Within r2SCAN+U, Ruddlesden–Popper Sr3V2O7 is found to have a theoretical least direct gap of 0.60 eV.
Within DFT-HSE06, Sr3Hf2O7 [Cmc21] is found to have a theoretical least direct gap of 5.86 eV, a theoretical band gap with spin-orbit coupling of 5.78 eV, a density of 6.95 g/cm³ and an energy above competing phases of 4 meV/atom.
LiOCN [R3m] was studied in DFT-HSE06, where its theoretical least direct gap equals 6.50 eV, its density equals 1.84 g/cm³ and its energy above competing phases equals 144 meV/atom.
PdS2Br6 [C2] was studied in DFT-HSE06, where its theoretical least direct gap equals 2.58 eV.
As measured, NaOsO3 (Pnma) has a band gap of 0.1 eV (extrapolated to 0 K, by optical conductivity). Within DFT-r2SCAN, the sodium osmium oxide NaOsO3 [P2_1/m] is found to have a theoretical least direct gap of 0.72 eV.
Al3BC3 [P6_3/mmc] was studied in DFT-HSE06, where its theoretical least direct gap equals 3.23 eV.
Within r2SCAN+U, the magnesium hafnium oxide Mg2HfO4 [Imma] is found to have a theoretical least direct gap of 4.87 eV.
Within DFT-r2SCAN, Cu2VO3(PO4) [Cm] is found to have a theoretical least direct gap of 1.43 eV.
Within DFT-HSE06, the rhenium chloride ReCl4 [P2_12_12] is found to have a theoretical least direct gap of 2.24 eV.
the lithium mercury oxide LiHg2O2 [C2/m] was studied in DFT-HSE06, where its theoretical least direct gap equals 3.14 eV.
Cs2ZrO3 [Cmcm] was studied in DFT-HSE06, where its theoretical least direct gap equals 5.40 eV.
Within DFT-HSE06, the palladium gold oxide PdAu2O4 [Immm] is found to have a theoretical least direct gap of 1.41 eV.
BaAl2TeSe3 [C2] was studied in HSEsol, where its theoretical least direct gap equals 3.58 eV, its theoretical band gap with spin-orbit coupling equals 3.28 eV, its density equals 4.45 g/cm³ and its energy above competing phases equals 24 meV/atom.
the copper molybdenum fluoride CuMoF8 [P42_12] was studied in r2SCAN+U, where its theoretical least direct gap equals 0.52 eV.
the potassium yttrium sulfide KYS2 [R3m] was studied in DFT-HSE06, where its theoretical least direct gap equals 4.17 eV, its density equals 3.06 g/cm³ and its energy above competing phases equals 27 meV/atom.
CuSbSeBr2 [Pnma] was studied in HSE06+D3, where its theoretical least direct gap equals 1.26 eV, its theoretical band gap with spin-orbit coupling equals 1.22 eV, its density equals 5.90 g/cm³ and its energy above competing phases equals 11 meV/atom.